Simulation summary

When KCuSe (P63/mmc) is measured, the volume is 24.06 Å³/atom (diffraction). According to PET-MAD-S 1.6 (machine-learned potential), KCuSe (P63/mmc) has a volume of 24.3 Å³ per atom.